Computed values

Compound & Space group & System & Theory & Remark & Result & expt. \\
\hline
monoclinic ordered Sn₀.₂₅Ge₀.₁₂₅Si₀.₆₂₅ & Cm, monoclinic & ε_[100] = +1%, uniaxial & PBEsol & - & ΔE vs. the undeformed cell 0.719 meV atom⁻¹; σ (uniaxial, tension positive) 1.036 GPa & - \\
hexagonal KSe (dipotassium diselenide) & P6̄2m, hexagonal & at the lattice parameters of KTe & HSE06@PBE & - & theoretical smallest valence-to-conduction band gap at the same k-point 2.167 eV & - \\
trigonal Ni₃CoAl₆ & P3m1, trigonal & - & PBEsol & - & theoretical E_gap 0.00 eV & - \\
rock salt zirconium(III) nitride & - & - & PBE & - & volume per atom 12.1 Å³/atom & volume = 11.99 Å³/atom (diffraction) \\
monoclinic SnSSe & Cc, monoclinic & - & LDA & doubtful & reciprocal of the direction-averaged inverse hole effective mass 0.499 m_e & - \\
trirutile cobalt(II) tantalate & - & magnetic ordering: ferromagnetic & LDA & - & magnetization M 0.33 μB/atom & - \\
GeSb2Te4 & - & sheet, +4% uniaxial strain along a shortest lattice vector & rSCAN & - & theoretical smallest valence-to-conduction band gap at the same k-point 0.422 eV & - \\
rhombohedral ordered Sn₀.₂₅Si₀.₇₅ & R3m, rhombohedral & ε_[112̄0] = +1.5%, uniaxial & PBEsol & - & a-axis lattice constant 4.035 angstrom; lattice constant c 19.81 angstrom; calculated density 3.584 g/cm^3; nearest-neighbor distance averaged over all atoms 2.412 angstrom; shortest Si nearest-neighbour distance 2.343 angstrom; largest Si–ligand distance in the first coordination shell 2.595 angstrom & - \\
monoclinic ZrTa₅C₆ & P2/m, monoclinic & (001) biaxial strain, ε = -3% & PBEsol & - & volume per atom 10.8 Å³/atom & - \\
HfSi2C2Sn & Imm2 & on the lattice of GeSi2C2Sn & PBE & - & density of states within about 0.2 eV of the Fermi energy 0.242 states/eV per atom & - \\
hexagonal AgAu₄In & P6̄m2, hexagonal & - & PBEsol & - & formation energy from the elements -0.07 eV/atom & - \\
monoclinic ordered Sn₀.₂₅Si₀.₇₅O₂ & C2/m, monoclinic & - & SevenNet-l3i5 (machine-learned potential) & - & volume per atom 9.0 Å³/atom & - \\
orthorhombic TaReB & Fmmm, orthorhombic & - & r2SCAN & - & density of states within about 0.2 eV of the Fermi energy 0.578 states/eV per atom & - \\
K2PtH6 & Fm-3m & +1.2% biaxial strain in the (110) plane & WC & - & theoretical E_gap 3.95 eV & - \\
tetragonal HfTi₂Si₂ & I4/mmm, tetragonal & (110) biaxial strain, ε = -2.4% & PET-OMat-S (machine-learned potential) & - & ΔE vs. the undeformed cell 16.54 meV atom⁻¹; average in-plane stress (tensile positive) -6.960 GPa & - \\
tetragonal YTaO₄ (yttrium orthotantalate) & P4̄m2, tetragonal & external pressure of 4.5 GPa & PBEsol & - & theoretical E_gap 2.29 eV & YTaO4 (P2/c): optical gap = 5.1 eV (at an unstated temperature, from absorption and luminescence, on a powder) \\